First-principles data

PtCu3Al6 in P3m1, No. 156, neutral copper vacancy (site 2 of 3), 30 atoms per supercell by PBEsol => density of states within about 0.4 eV of the Fermi level 0.254 states/eV per atom
tungsten(IV) sulfide in P63/mmc, No. 194 by rev-vdW-DF2 => hole mass (harmonic mean over directions) 0.677 m_e [experiment: WS2 (single layer, P63/mmc): hole mass = 0.4 m_e (monolayer, film, 110 K, ARPES)]
InSbTe3 in R3m, No. 160, two-dimensional (2D) nanosheet, thickness 1 layer by PBE+D3(BJ) => cleavage energy 0.46 J/m2
GeSi4C(010) slab in Cm, No. 8, 3.6 Å slab by PBEsol => mean distance to the nearest neighbour 1.981 Å, distance between the film's outermost nuclei 2.791 Å, shortest distance between two atoms 1.785 Å
beta-NaFeO2-type magnesium silicon nitride, silicon-site antimony, site fraction 1/8 by r2SCAN => net spin moment of the cell 1 μB, largest spin moment on one atom 0.197 μB
CoFe(010) slab in Cmmm, No. 65, 8.0 Å slab by PBEsol => work function 5.05 eV
ScInO3(11-20) slab in R3c, No. 161, 8.0 Å slab by MACE-MPA-0 (machine-learned potential) => surface energy 1.29 J/m2
ordered InAs0.4Sb0.6 in R3m, No. 160 by r2SCAN (remark: doubtful) => density of states within about 0.4 eV of the Fermi level 0.036 states/eV per atom
Al2InB3Sb3As3 in Cm, No. 8 by PET-OMat-S (machine-learned potential) => formation energy 0.29 eV/atom
Hf2Zr2Se4Te3S, two-dimensional (2D) nanosheet by PBE (remark: doubtful) => ionization potential 5.13 eV
MnP-type PtGe in Pnma, (010) surface, 3.7 Å film by PBEsol => surface energy 0.93 J/m2
Pb2SSe in P3m1, (11-20) surface, 8.4 Å film by TPSS (remark: doubtful: it includes the strain energy of another functional's geometry) => surface energy 0.28 J/m2